Crystal & Space group & System & experiment & Theory & Remark & Result \\
\hline
orthorhombic SnWO5 (tin tungsten oxide) & Pmm2 & pressurized to 8 GPa & - & r2SCAN & - & cell parameter a 3.776 Å; lattice constant b 13.20 Å; c-axis length 3.778 Å; density ρ 6.747 g cm⁻³; average nearest-neighbor distance 1.869 Å; shortest O–neighbor distance in the first coordination shell 1.772 Å \\
rhombohedral Sc2BiAlO6 (scandium bismuth aluminum oxide) & R3 & - & - & PBEsol & - & cell parameter a 5.338 Å; c-axis length 14.32 Å; density ρ 5.947 g cm⁻³; average nearest-neighbor distance 2.002 Å; shortest Al–neighbor distance in the first coordination shell 1.935 Å; first-shell Al bond distance (max.) 1.978 Å \\
hexagonal Zr3Al3C5 (zirconium aluminum carbide) & P6_3/mmc & +2% uniaxial deformation along [0001] & unstrained Zr3Al3C5 (P63/mmc): a = 3.347, c = 27.642 Å (powder, X-ray diffraction), density 5.02 g/cm³ (ceramic) & PBEsol & - & cell parameter a 3.322 Å; c-axis length 28.01 Å; density ρ 5.144 g cm⁻³; average nearest-neighbor distance 2.145 Å; shortest Zr–neighbor distance in the first coordination shell 2.298 Å; first-shell Zr bond distance (max.) 2.478 Å \\
trigonal WMo3Se2Te6 & P3m1 & (0001)-plane biaxial strain: -1.2% & - & r2SCAN+rVV10 & - & cell parameter a 3.439 Å; c-axis length 28.01 Å; density ρ 8.076 g cm⁻³; average nearest-neighbor distance 2.654 Å; shortest Te–neighbor distance in the first coordination shell 2.702 Å; first-shell Te bond distance (max.) 2.710 Å \\
cubic Ga2Pb intermetallic & Fd-3m & - & - & PBE & - & cell parameter a 8.266 Å; density ρ 8.154 g cm⁻³; average nearest-neighbor distance 3.091 Å \\
Cr5P4I4 & P3m1 & - & - & PBEsol & - & cell parameter a 7.282 Å; c-axis length 5.868 Å; density ρ 5.494 g cm⁻³; average nearest-neighbor distance 2.449 Å; shortest Cr–neighbor distance in the first coordination shell 2.308 Å; first-shell Cr bond distance (max.) 2.752 Å \\
Ge2SbAlTe5 & P3m1 & P3m1 order with 20% unlike pairs & - & rev-vdW-DF2 & - & cell parameter a 4.185 Å; c-axis length 16.86 Å; density ρ 6.053 g cm⁻³; average nearest-neighbor distance 2.911 Å \\
monoclinic ScTaO4 (scandium orthotantalate) & C2/m & - & - & PBEsol & - & cell parameter a 12.88 Å; lattice constant b 3.901 Å; c-axis length 6.816 Å; density ρ 5.885 g cm⁻³; average nearest-neighbor distance 1.937 Å; cell angle beta (conventional cell) 107.2 deg \\
orthorhombic WMoO6 (tungsten molybdenum oxide) & Cmm2 & -1% uniaxial deformation along [100] & - & PBE & - & cell parameter a 10.70 Å; lattice constant b 10.84 Å; c-axis length 3.968 Å; density ρ 5.425 g cm⁻³; average nearest-neighbor distance 1.783 Å; shortest O–neighbor distance in the first coordination shell 1.731 Å \\
monoclinic Li2MnF5 (lithium manganese fluoride) & C2/c & - & a = 10.016, b = 4.948, c = 7.408 Å (on the paper's own axes) & PBE+U & - & cell parameter a 10.15 Å; lattice constant b 5.007 Å; c-axis length 7.521 Å; cell angle beta (conventional cell) 111.9 deg \\
trigonal GeBi4Te7 & P-3m1 & -1.5% uniaxial deformation along [0001] & unstrained GeBi4Te7 (hexagonal, P-3m1): a = 4.352, c = 23.925 Å, density 7.61 g/cm³ & rev-vdW-DF2 & - & cell parameter a 4.403 Å; c-axis length 23.69 Å; density ρ 7.523 g cm⁻³; average nearest-neighbor distance 3.077 Å; shortest Ge–neighbor distance in the first coordination shell 3.019 Å; first-shell Ge bond distance (max.) 3.019 Å \\
Pb3Zr2O7 & I4/mmm & - & - & r2SCAN & - & cell parameter a 4.156 Å; c-axis length 21.05 Å; density ρ 8.369 g cm⁻³; average nearest-neighbor distance 2.197 Å; shortest Zr–neighbor distance in the first coordination shell 2.078 Å; first-shell Zr bond distance (max.) 2.124 Å \\
Fe2Co5 & I4/mmm & -1% biaxial strain in the (001) plane & - & LDA & doubtful & cell parameter a 2.367 Å; c-axis length 24.07 Å; density ρ 10.01 g cm⁻³; average nearest-neighbor distance 2.367 Å; shortest Fe–neighbor distance in the first coordination shell 2.367 Å; first-shell Fe bond distance (max.) 2.398 Å \\
cubic K2InMnF6 (potassium indium manganese fluoride) & Fm-3m & - & - & PBE+U & - & cell parameter a 8.837 Å \\
Al4TeSeS2 & P3m1 & - & - & r2SCAN+D3(BJ) & - & cell parameter a 3.738 Å; c-axis length 16.35 Å; density ρ 3.178 g cm⁻³; average nearest-neighbor distance 2.435 Å; shortest Te–neighbor distance in the first coordination shell 2.585 Å; first-shell Te bond distance (max.) 2.585 Å \\
rhombohedral ScInN2 (scandium indium nitride) & R-3m & - & - & PBEsol & - & cell parameter a 3.246 Å; c-axis length 15.54 Å; density ρ 6.597 g cm⁻³; average nearest-neighbor distance 2.260 Å; shortest In–neighbor distance in the first coordination shell 2.317 Å; first-shell In bond distance (max.) 2.317 Å \\